Computed values

| compound | symmetry | system | functional | remark | result | measured |
|---|---|---|---|---|---|---|
| polar orthorhombic (Pca21) HfO₂ with Sc on 6.25% of the cation sites and W on 3.12% of the cation sites | - | stress-free, one quasi-random Hf29Sc2WO64 cell | DFT-PBEsol | not checked against measurements | lattice constant a 5.225 Å; lattice constant b 5.008 Å; lattice constant c 5.037 Å | - |
| polar o-ZrO₂ with 3.12% of the cations replaced by Cd and 1.56% of the O sites left vacant as compensation | - | stress-free, one quasi-random Zr31CdO63 cell | DFT-HSE06 | not checked against measurements | lattice constant a 5.268 Å; lattice constant b 5.059 Å; lattice constant c 5.101 Å | - |
| TiO₂ (anatase, 8 f.u.) with Y on 2 of the Ti sites and 2 Li in interstitial positions | - | lowest arrangement found, stress-free, space group P-1, the ideal anatase cell's axes a ≤ b | r²SCAN+rVV10 | not checked against measurements; the anatase cell is partly reconstructed | lattice constant a 3.686 Å; lattice constant b 3.820 Å; lattice constant c 10.829 Å; volume per formula unit 37.70 Å³; largest deviation of a cell angle from 90° 8.5 degrees | - |
| Ga₀.₇₅Sc₀.₂₅N:La (12.5 cat%), layered hexagonal structure with the layers fixed flat | - | stress-free, one quasi-random Ga30Sc12La6N48 cell | DFT-r2SCAN | not checked against measurements | lattice constant a 3.527 Å; lattice constant c 4.789 Å | - |
| polar orthorhombic (Pca21) Hf₀.₅Zr₀.₅O₂ | - | (011) film at -1% biaxial strain, one quasi-random Hf16Zr16O64 cell | DFT-PBEsol | not checked against measurements | lattice constant a 5.190 Å; lattice constant b 5.037 Å; lattice constant c 5.051 Å | - |
| NbRuP | Pnma, no. 62 | axes b < a < c | DFT-r2SCAN | - | lattice constant a 6.343 Å; lattice constant b 3.719 Å; lattice constant c 7.167 Å | - |
| ZrO₂ (polar orthorhombic, Pca2_1) co-doped with Y on 12.5% and Ge on 6.25% of cation sites, with charge-compensating vacancies on 3.12% of the O sublattice | - | stress-free, one quasi-random Zr26Y4Ge2O62 cell | DFT-r2SCAN | not checked against measurements; the polar phase is strongly distorted | lattice constant a 5.276 Å; lattice constant b 5.113 Å; lattice constant c 5.140 Å | - |
| Ba₂Cd₃Bi₄ | Cmce, no. 64 | axes a < c < b | DFT-r2SCAN | without dispersion, so weakly bound layers or chains may lie too far apart | lattice constant a 7.023 Å; lattice constant b 17.609 Å; lattice constant c 9.391 Å | - |
| ZrCu4Ag | F-43m | - | DFT-r2SCAN | - | lattice constant a 6.934 Å | a = 6.96 Å (polycrystal, X-ray powder diffraction) |
| GaN:Gd (8.33 cat%), layered hexagonal structure with the layers fixed flat | - | clamped to the wurtzite phase's (0001) plane at +1% biaxial strain, one quasi-random Ga44Gd4N48 cell | DFT-PBEsol | not checked against measurements | lattice constant a 3.272 Å; lattice constant c 5.016 Å | - |
| wurtzite ZnO with Li on 8.33% of the cation sites and In on 8.33% of the cation sites | - | stress-free, one quasi-random Zn40Li4In4O48 cell | DFT (LDA) | not checked against measurements | lattice constant a 3.218 Å; lattice constant c 5.130 Å | - |
| (Mg, Ti)-codoped w-Al₀.₇₅Sc₀.₂₅N with Mg on 8.33% and Ti on 8.33% of cation sites | - | stress-free, one quasi-random Al28Sc12Ti4Mg4N48 cell | DFT-PBEsol | not checked against measurements | lattice constant a 3.279 Å; lattice constant c 4.951 Å | - |